DFT results

| crystal | space group | method | result | experimental value |
|---|---|---|---|---|
| SrTeS3 | Pna2_1 | HSE06 | computed minimum direct band gap 2.22 eV | - |
| NaC2H3N4·2H2O | P-1 | diffusion Monte Carlo on cohesion (with LDA's fixed nodes) | DMC atomization energy per atom 4.13 eV per atom | - |
| Y2Si2O7 | Fd-3m | HSE06 | volume per atom 10.0 Å^3/atom | Y2Si2O7 (C2/m): volume 12.92 Å³/atom (280 K, diffraction) |
| zinc-blende CdS | F-43m | r2SCAN+rVV10 | theoretical density 4.80 g/cm^3; decomposition energy ΔE_d (compound minus competing phases) -394 meV atom⁻¹; E_coh 2.97 eV per atom | density 4.82 g/cm³ (cubic); CdS (P63mc): cohesive energy 2.85 eV per atom (Born-Haber cycle) |